Calculations on W2Mo2Se5Te3 [P3m1] with mTASK yield a harmonic mean of the directional hole effective masses of 1.161 m_e.

Calculations on lithium iodide (LiI) [P-3m1, trigonal] with rVV10 (remark: without LO-TO splitting) yield an ω<sub>max</sub>(Γ) of 290 1/cm. In the lab, LiI (Fm-3m) shows a highest zone-centre phonon of 144 cm⁻¹ (film, far-infrared transmission).

Calculations on TiO2-II [Pbcn] (-1% biaxial strain in the (001) plane) with Buckingham (force field) yield an atomic volume of 9.9 Å³ per atom. In experiments on unstrained TiO2 (P42/mnm), the volume is 10.40 Å³/atom (diffraction).

Calculations on Rb<sub>2</sub>BaThSe<sub>4</sub> [P2/m, monoclinic] with r2SCAN+D3(BJ)+SOC (remark: doubtful) yield a harmonic mean of the directional hole effective masses of 0.748 m_e.

With DFT-r2SCAN, we obtain for SiO2 [C2221] (at 2 GPa) a Hill-averaged shear modulus G<sub>H</sub> of 25.00 GPa, an E<sub>VRH</sub> of 58.83 GPa, a Poisson's ratio (Voigt–Reuss–Hill average) of 0.177, a polycrystalline longitudinal elastic wave velocity v<sub>l</sub> of 5.122 km s⁻¹ and a speed of sound (shear waves, polycrystal) of 3.210 km s⁻¹. As measured, SiO2 (amorphous) at ambient pressure has a Poisson's ratio of 0.17 (glass), a longitudinal speed of sound of 5.96 km/s (typical value for silica optical fibre) and a transverse speed of sound of 3.76 km/s. As measured, SiO2 (amorphous, fused quartz) at ambient pressure has a Young's modulus of 72.4 GPa. As measured, SiO2 (quartz, P3121) at ambient pressure has a shear modulus of 29.47 GPa (single crystal, effective shear modulus of the quartz crystal microbalance plate, not an isotropic average).

With MACE-MPA-0 (machine-learned potential), we obtain for BaRh2GeAs [I4mm] (+3% biaxial strain in the (001) plane, other dimensions held) a lowest q = 0 optical phonon frequency ν<sub>opt</sub> (minus sign if imaginary) of 52.96 1/cm.

With DFT-r2SCAN, we obtain for MgTiZn [P4/nmm, tetragonal] (lattice fixed to that of MgHfZn) an electronic DOS in a window of about ±0.2 eV centered on the Fermi energy of 0.660 states/eV per atom, an orientationally averaged unscreened plasma frequency of 3.669 eV, an ab-plane unscreened plasma frequency of 4.162 eV, a ħω_p,c of 2.399 eV, an orientationally averaged ρλ figure of merit of 15.57 10⁻¹⁶ Ω m² and a ρλ perpendicular to the c-axis of 12.40 10⁻¹⁶ Ω m².

Calculations on rock-salt GaN [Fm-3m] (+4.5% biaxial strain in the (110) plane) with DFT-r2SCAN yield a lowest q = 0 optical phonon frequency ν<sub>opt</sub> (minus sign if imaginary) of -157.9 1/cm.

With MS2, we obtain for C54 titanium disilicide (biaxially strained by +2% in the (010) plane) an electronic DOS in a window of about ±0.2 eV centered on the Fermi energy of 0.367 states/eV per atom.

Calculations on LaIrBiO<sub>6</sub> [P312, trigonal] with optB88-vdW yield a total magnetic moment per atom of 0.10 Bohr magnetons per atom.

With HSE12s, we obtain for SrAuH<sub>3</sub> [R3m, rhombohedral] (lattice fixed to that of BaAuH<sub>3</sub>) a theoretical band gap of 1.92 eV.

Calculations on hexagonal lanthana [P-3m1, trigonal] (+2.4% shear deformation between [0001] and [11-20]) with DFT-r2SCAN yield a nearest-neighbor distance averaged over all atoms of 2.427 Å, a min. La–1NN distance of 2.363 Å and a d<sub>max</sub> from La to its first coordination shell of 2.763 Å.

With GW (G₀W₀@HSE06), we obtain for rutile germania [P4<sub>2</sub>/mnm, tetragonal] a theoretical min. direct gap of 4.756 eV. Measurements on it find a band gap of 4.6 eV (rutile, single crystal, spectroscopic ellipsometry).

With B1WC, we obtain for LaPdAs [F-43m, cubic] (lattice fixed to that of LaPdSb) a theoretical min. direct gap of 0.921 eV.

With DFT-PBEsol, we obtain for Cu<sub>2</sub>Pt [Fd-3m, cubic] an electronic DOS in a window of about ±0.2 eV centered on the Fermi energy of 0.343 states/eV per atom, an orientationally averaged unscreened plasma frequency of 6.319 eV and an orientationally averaged ρλ figure of merit of 9.534 10⁻¹⁶ Ω m².

Calculations on antiperovskite Sr3NSb [Pm-3m] (-2% biaxial strain in the (001) plane) with DFT-PBEsol yield a ΔE vs. the undeformed cell of 9.100 meV atom⁻¹ and a mean in-plane stress σ<sub>∥</sub> (positive = tensile) of -2.713 GPa.